PdSn2 (space group Fm-3m) by r2SCAN -> volume 22.7 A^3/atom; vs lab value: PdSn2 (I41/acd): volume = 21.37 Å³/atom (diffraction)